## Tl2NbBr2I4 (I4/mmm, #139)
vdW-DF3-opt2 results
formation enthalpy: -0.95 eV/atom

## PdCo4Ag (F-43m, #216)
SevenNet-l3i5 (machine-learned potential) results
formation enthalpy: 0.16 eV/atom

## orthorhombic SrCuO2, under uniaxial strain of -1.2% in the [001] direction
HSE06 results
calculated band gap E_g: 0.00 eV
experimental value: SrCuO2 (Cmcm): optical gap = 1.42 eV (roughly, for light polarised along the Cu–O chains, at 300 K, by optical absorption and photoreflectance, on a single crystal)

## Pd7Ag (Fm-3m, #225)
PBEsol results
compression modulus: 191 GPa

## TaTi (P4/nmm, #129), +1.5% isotropic strain within the (100) plane
r2SCAN results
unit-cell edge length c: 6.565 Å
ρ_calc: 10.62 g/cm3
mean NN distance: 2.831 Å
distance from tantalum to the closest atom in its first coordination shell: 2.822 Å
maximum distance from Ta to its first-shell neighbors: 3.365 Å
perpendicular strain ε_⊥ along the (100) normal: -1.846 %

## Sn2S3Se (C2/m)
r2SCAN+D3(BJ) results
remark: doubtful
conduction-band effective mass: 0.38 m_e

## SnW3Se5Te3 (P3m1), on the lattice of VW3Se5Te3
HSE12 results
calculated band gap E_g: 0.00 eV

## Co2VSi2 (I4/mmm)
HSE06 results
remark: without LO-TO splitting
ω_max(Γ): 587 1/cm

## Cr2P (Fm-3m, #225)
OFR2 results
formation enthalpy: -0.09 eV/atom

## CaTi2O4-type Fe3O4, under 10 GPa
PBEsol results
remark: not the ground state
density of states within about 0.4 eV of the Fermi energy: 0.888 states/eV per atom
spin polarization P close to the Fermi level: -51.00 %
largest local spin magnetic moment μ_spin: 3.228 Bohr magnetons
experimental value: Fe3O4 (Fd-3m) at ambient pressure: ordered moment = 3.6 μB (single crystal, for Fe, 298 K, B (octahedral) site, possibly 1.2% Ti, room temperature uncertain)

## GePoTe (P21/m, #11)
LDA+SOC results
remark: doubtful
density of states within about 0.2 eV of the Fermi energy: 0.379 states/eV per atom

## HfZrTi2Si8 (Pm), +1.6% biaxial strain in the (100) plane, other dimensions held
r2SCAN results
mean NN distance: 2.546 Å
distance from zirconium to the closest atom in its first coordination shell: 2.717 Å
maximum distance from Zr to its first-shell neighbors: 2.917 Å

## Au7AgCuSn3 (Imm2), +2.4% uniaxial strain along [010]
MACE-MPA-0 (machine-learned potential) results
volume: 19.2 A^3/atom

## Ta2Mo2S7Te (P3m1)
r2SCAN results
density of states within about 0.4 eV of the Fermi energy: 0.348 states/eV per atom

## CoPt2Zn (P4mm)
BLYP results
density of states within about 0.2 eV of the Fermi energy: 0.724 states/eV per atom
average band velocity magnitude at E_F: 3.970 10⁵ m/s
spin polarization P close to the Fermi level: -45.40 %
largest local spin magnetic moment μ_spin: 1.494 Bohr magnetons

## Ga6AlP6As (R3m, #160), under 2 GPa
PBEsol results
calculated E_g^dir: 1.366 eV

## AlBN2 (R3m)
PBEsol results
total (electronic + ionic) dielectric constant: 10.1

## A15 V3Sb
r2SCAN results
formation enthalpy: -0.27 eV/atom

## Co4PdPt3 (Cm, #8), applied [100]–[010] shear of +0.75%
SOGGA results
calculated band gap E_g: 0.00 eV

## Al3Ga4N4As3 (Imm2, #44)
r2SCAN results
density of states within about 0.4 eV of the Fermi energy: 0.084 states/eV per atom

## Ba2Li2HfS5 (C2/m, #12)
HSE06 results
volume: 23.3 A^3/atom

## BaOsGeO6 (P312, #149), applied [1-100]–[11-20] shear of +1.2%
MS-B86bl results
E_strain: 0.373 meV per atom
shear component of the stress tensor: 0.638 GPa

## AlAsO4 (C2221, #20), -3% isotropic strain within the (001) plane
r2SCAN results
conduction-band effective mass: 0.52 m_e

## ordered Ta0.5Nb0.5N (Imm2, #44), -2% isotropic strain within the (001) plane
WC results
remark: doubtful: the gap is so narrow that the bands may be inverted
direction-averaged hole mass m_h (harmonic mean): 0.759 m_e